Calculated properties

formula & space group & case & method & remark & bulk modulus [GPa] & experiment \\
\hline
Sc2AsS & R-3m & - & MACE-MPA-0 (machine-learned potential) & - & 85 & - \\
copper rhodium fluoride CuRhF6 & P-3 & - & SevenNet-l3i5 (machine-learned potential) & - & 27 & - \\
ZrIrPb & P-62m & - & PBEsol & - & 162 & - \\
indium magnesium titanium chloride InMgTiCl6 & P312 & in the InCdTiCl6 lattice & SevenNet-l3i5 (machine-learned potential) & - & 13 & - \\
Au-Al compound Au7Al3 & C2/m & - & PET-MAD-S 1.6 (machine-learned potential) & - & 100 & - \\
indium gallium antimonide In3Ga2Sb5 & C2/m & - & PET-MAD-S 1.6 (machine-learned potential) & - & 53 & - \\
chalcopyrite copper aluminum disulfide & I-42d & - & PET-OMAD-S (machine-learned potential) & - & 87 & bulk modulus 99 GPa (300 K, X-ray diffraction under pressure) \\
iron cobalt boride FeCoB2 & P1 & - & PET-OMat-S (machine-learned potential) & - & 278 & - \\
HfNb2Mo & Immm & - & MACE-MPA-0 (machine-learned potential) & - & 176 & - \\
tantalum niobium nitride Ta2NbN3 & P-6 & - & PET-OMat-S (machine-learned potential) & - & 299 & - \\
vanadium iron carbide V2FeC2 & Cmc21 & - & SevenNet-l3i5 (machine-learned potential) & - & 234 & - \\
Cr-Mo compound CrMo3 & Fm-3m & at p = 5 GPa & r2SCAN & - & 289 & - \\
YbGa2Al2 & I4/mmm & - & PBEsol & - & 68 & - \\
Ca-Nb-Au compound Ca3NbAu4 & P4/mmm & - & PET-MAD-S 1.6 (machine-learned potential) & - & 69 & - \\
chromium(II) bromide (CrBr2) & Cmc21 & - & HSE06+D3 & not the ground state & 14 & - \\
Ti-Ir-Co-Cu compound TiIrCoCu & F-43m & in the TiIrCoAl lattice & r2SCAN & - & 176 & - \\
Lu5Ru4In & P4/mmm & on the lattice of Sc5Ru4In & r2SCAN & - & 174 & - \\
Nb-Ir-Co compound NbIr2Co & Ama2 & in the WIr2Co lattice & SevenNet-0 (machine-learned potential) & - & 318 & - \\
Hf-Ag-Zn compound HfAgZn2 & Fm-3m & - & MACE-MPA-0 (machine-learned potential) & - & 105 & - \\
BaLaPSe & R3m & - & MACE-MPA-0+D3(BJ) (machine-learned potential) & - & 56 & - \\
WPd8 & I4/mmm & - & MACE-MPA-0 (machine-learned potential) & - & 181 & - \\
cerium zinc nickel nitride Ce2ZnNiN & P4/mmm & - & PBEsol & - & 104 & - \\
niobium carbide (NbC) & Immm & in the NbB lattice & PBEsol & - & 290 & unstrained NbC (Fm-3m): bulk modulus 296 GPa \\
VO2 & Fm-3m & - & vdW-DF2 & - & 235 & VO2 (monoclinic M1, P21/c): bulk modulus 213 GPa (300 K, high-pressure powder XRD) \\